First-principles data

At the Eliashberg theory (on r2SCAN's linear response, with PBEsol's spin-orbit correction) level, Rh3Te8 (R-3) shows a Sommerfeld constant from r2SCAN with any spin-orbit coupling correction included of 11.30 mJ/(mol K²), an anisotropic Eliashberg Tc with the r2SCAN functional (incl. SOC correction, if any) of 0.5 K, an electron-phonon coupling strength of 0.36, a Tc (isotropic Migdal–Eliashberg) of 0.0 K, a λ⟨ω²⟩ (r2SCAN, with any SOC correction) of 83 meV² and an Allen-Dynes logarithmic average frequency ωln (r2SCAN, any SOC correction included) of 12.9 meV.
At the r2SCAN+rVV10 level, monoclinic Ag2CdS3SeSn (Cm) shows a computed Eg^dir of 0.48 eV.
According to r2SCAN+rVV10, the (001) surface of HgTeSe2 (P21) has an IP of 5.2 eV.
At the r2SCAN level, orthorhombic Mo2Si6Ti (C222) shows a total magnetic moment per atom of 0.0 μ_B/atom.
At the HSE06+D3 level, W(N3)6 (P-3) shows a total magnetic moment per atom of 0.0 μ_B/atom.
According to r2SCAN, the (11-21) face of hexagonal CoFe4Nd (P-6m2) has a WF of 3.6 eV.
At the Boltzmann equation in r2SCAN level, tetragonal ordered ZnSe0.8S0.2 (I-4) (temperature: 300) shows a BTE-calculated mean phonon thermal conductivity κph at 300 K using the r²SCAN functional of 15.63 W m⁻¹ K⁻¹, a κ_lat along the lowest-conductivity axis (T = 300 K, r²SCAN) of 15.2 W m⁻¹ K⁻¹, an anisotropy factor κ_lat(max)/κ_lat(min) at T = 300 K from the BTE with the r2SCAN meta-GGA of 1.05, a mean fractional phonon linewidth at T = 300 K from r²SCAN Boltzmann transport calculations of 1.18 % and an off-diagonal share of the lattice thermal conductivity at 300 K from r2SCAN Boltzmann transport of 1.04 %.
According to r2SCAN, orthorhombic Cu6In6Y (Immm) has a total magnetic moment per atom of 0.0 μ_B/atom.
At the r2SCAN level, NbMo6 (R-3m) shows a volumetric mass density of 9.96 g/cm³, a decomposition energy ΔEd (compound minus competing phases) of 1 meV per atom, an atomization energy per atom of 5.80 eV per atom and a density of states at the Fermi energy of 0.51 per eV per atom.
At the HSE06 level, AgAlGeTe4 (I-4) shows a computed Eg^dir of 1.76 eV.
At the r2SCAN level, the (11-1) face of monoclinic Ba4GaO (P2_1/m) shows a WF of 2.2 eV.
At the r2SCAN level, orthorhombic GeMg2Ni2 (Immm) shows a shear modulus of 53 GPa and an E-modulus of 135 GPa.
At the r2SCAN level, orthorhombic Cd2S3Zn (Cmc2_1) shows a total magnetic moment per atom of 0.0 μ_B/atom.
At the HSE06 level, Sn5W8O22 (P63/m) shows an electron Fermi-surface complexity factor calculated with the HSE06 hybrid functional of 2, a HSE06 electron effective mass along the lightest direction of 3.70 m_0, an effective mass m* of electrons along the axis of largest mass from the HSE06 hybrid functional of 9.86 m_0, a smallest HSE06-calculated vertical energy difference between the electron band and the next band near the CB edge of 0.00 eV, an assured electron complexity factor (HSE06) of 1.5 and an assured electron DOS mass mde calculated with the HSE06 hybrid functional of 5.12 m_0.
According to r2SCAN, Li2SnSiS4 (I-42m) has a total magnetic moment per atom of 0.0 μ_B/atom.
At the strained cells' stresses (r2SCAN+rVV10) level, monoclinic BrCl2Si (C2/m) shows a longitudinal modulus CL as entered in AMSET of 13 GPa.
At the r2SCAN level, rhombohedral Co5FeGa4 (R-3m) shows a shear modulus of 96 GPa and an E-modulus of 247 GPa.
According to r2SCAN, tetragonal LaPd4Te2 (P4_2/mnm) has a ΔEf of -0.8 eV per atom.
According to r2SCAN+rVV10, tetragonal In2PbSe (I-42d) has a shear modulus of 14 GPa and an E-modulus of 37 GPa.
According to r2SCAN+rVV10, defect chalcopyrite cadmium aluminum sulfide has a total magnetic moment per atom of 0.0 μ_B/atom.
At the r2SCAN level, monoclinic AuNiSb4 (P2_1/c) shows a volumetric mass density of 9.02 g/cm³, a decomposition energy ΔEd (compound minus competing phases) of 11 meV per atom, an atomization energy per atom of 3.16 eV per atom and a density of states at the Fermi energy of 0.49 per eV per atom.
At the r2SCAN level, tetragonal BiPt2Sc5 (I4/mcm) shows a ΔEf of -1.0 eV per atom.
At the r2SCAN level, hexagonal C2SiTi4 (P6_3/mmc) shows a total magnetic moment per atom of 0.0 μ_B/atom.
When Dy3GaO6 (Cmc21) is measured, the volume is 13.43 Å³/atom (diffraction). According to r2SCAN, orthorhombic Dy3GaO6 (Cmc2_1) has a volume of 13 Å3/atom.